Calculated properties

Task: estimate the DFT-r2SCAN result for BaTiO3 [Amm2].
Answer: energy of formation -3.40 eV/atom
Measurements on BaTiO3 (P4mm) find a formation enthalpy of -1659.8 kJ/mol (298 K).

Q: What does LAK give for tetragonal sodium lanthanum titanate [#123]?
A: The energy of formation is -3.41 eV/atom.

Task: estimate the RPBE result for Bi2YAlO6 [P4/mmm] (remark: doubtful: it includes the strain energy of another functional's geometry).
Answer: energy of formation -1.63 eV/atom

Q: What does DFT-PBE give for monoclinic Y4Sc2InBN8 [#6]?
A: The energy of formation is -1.29 eV/atom.

Task: estimate the revPBE result for aluminum nitride (remark: doubtful: it includes the strain energy of another functional's geometry).
Answer: energy of formation -1.28 eV/atom
As measured, it has a formation enthalpy of -318 kJ/mol (298 K, Kubaschewski thermochemical tables).

Q: What does DFT-PBE give for AlAg [R-3m]?
A: The energy of formation is -0.05 eV/atom.

Q: What does DFT-PBE give for rhombohedral GeSnPCl [#160] (remark: doubtful: it includes the strain energy of another functional's geometry)?
A: The energy of formation is -0.25 eV/atom.

Task: estimate the DFT-PBEsol result for TiRu2NiSi4 [Pm].
Answer: energy of formation -0.57 eV/atom